DFT results

When In5P2As3(100) surface (No. 5) (9.5 Å film) is calculated with HSE, the computed energy band gap is 1.36 eV. Experimentally, In5P2As3 (alloy, F-43m) has a band gap of 0.79 eV (film, 77 K, photoluminescence). We ran HISS on the (010) surface of NiGeP3 (Cc) (10.6 Å film) and found that its computed energy band gap is 0.00 eV.